{"formula": "HfGe", "sg": "P-3m1, no. 164", "xc": "DFT (PBE)", "unit-cell parameter a [Å]": 3.527, "lattice parameter c [Å]": 7.636}
{"formula": "ordered Ge0.75Si0.25", "sg": "R3m, no. 160", "xc": "DFT (PBEsol)", "unit-cell parameter a [Å]": 3.974, "lattice parameter c [Å]": 19.47}
{"formula": "PbZnSc2", "sg": "P4/mmm, no. 123", "xc": "DFT (PBEsol)", "unit-cell parameter a [Å]": 3.467, "lattice parameter c [Å]": 6.827, "density ρ [g/cm3]": 7.337, "mean nearest-neighbour (NN) spacing [Å]": 2.946, "minimum interatomic distance [Å]": 2.901}
{"formula": "Sn6Mn6Mg", "sg": "P6/mmm, no. 191", "measured": "a = 5.524, c = 9.037 Å (single crystal, XRD)", "xc": "DFT (r2SCAN)", "unit-cell parameter a [Å]": 5.622, "lattice parameter c [Å]": 9.155, "density ρ [g/cm3]": 7.065, "mean nearest-neighbour (NN) spacing [Å]": 2.829, "avg. distance from Sn to its 6 NNs [Å]": 2.835}
{"formula": "Sn5Si9", "sg": "Cm, no. 8", "case": "indium substitutional on tin (site 3 of 5), 1 in 15", "xc": "DFT (PBE)", "unit-cell parameter a [Å]": 7.208, "length of lattice vector b [Å]": 4.160, "lattice parameter c [Å]": 24.06, "average nearest-neighbor distance at the 4-coordinate dopant site [Å]": 2.633, "ΔV_atom/V_atom [%]": -0.105}
{"formula": "Sr2SbF", "sg": "P4/mmm, no. 123", "case": "oxygen substitutional on fluorine, 25% O", "xc": "DFT (PBEsol)", "unit-cell parameter a [Å]": 5.154, "lattice parameter c [Å]": 4.274, "average nearest-neighbor distance at the 4-coordinate dopant site [Å]": 2.403, "ΔV_atom/V_atom [%]": -0.499}
{"formula": "bcc rubidium", "case": "substitutional potassium dopant, 1 in 32", "xc": "DFT (r2SCAN)", "unit-cell parameter a [Å]": 5.732, "average nearest-neighbor distance at the 8-coordinate dopant site [Å]": 4.897, "ΔV_atom/V_atom [%]": -0.677}
{"formula": "BaCr2As2", "sg": "I4/mmm", "case": "Mn substituting for Cr, 1 in 10", "xc": "DFT (PBEsol)", "remark": "not the ground state", "unit-cell parameter a [Å]": 3.943, "lattice parameter c [Å]": 13.08, "average nearest-neighbor distance at the 4-coordinate dopant site [Å]": 2.403, "ΔV_atom/V_atom [%]": -0.419}
{"formula": "ordered Ge0.25Si0.75", "sg": "Cm, no. 8", "case": "arsenic substitutional on germanium (site 2 of 2), 25% As", "xc": "DFT (r2SCAN)", "unit-cell parameter a [Å]": 13.96, "length of lattice vector b [Å]": 3.921, "lattice parameter c [Å]": 6.309, "average nearest-neighbor distance at the 4-coordinate dopant site [Å]": 2.418, "ΔV_atom/V_atom [%]": -0.233}
{"formula": "Al3CoTaTi", "sg": "Amm2, no. 38", "xc": "DFT (r2SCAN)", "unit-cell parameter a [Å]": 3.948, "length of lattice vector b [Å]": 3.682, "lattice parameter c [Å]": 12.14, "density ρ [g/cm3]": 6.939, "mean nearest-neighbour (NN) spacing [Å]": 2.633, "minimum interatomic distance [Å]": 2.575}
{"formula": "GeBi2S2Te2", "case": "chlorine substitutional on sulfur (6-fold site) in a sheet, 1 in 8", "xc": "DFT (PBEsol)", "unit-cell parameter a [Å]": 4.113, "geometric thickness (center to center of the outermost atoms) [Å]": 10.52, "average nearest-neighbor distance at the 6-coordinate dopant site [Å]": 3.066, "relative change in area per atom [%]": 1.115}
{"formula": "Pt6Ge2Si", "sg": "P-6, no. 174", "xc": "DFT (PBEsol)", "unit-cell parameter a [Å]": 6.663, "lattice parameter c [Å]": 3.493, "density ρ [g/cm3]": 16.61, "mean nearest-neighbour (NN) spacing [Å]": 2.461, "avg. distance from Ge to its 3 NNs [Å]": 2.481}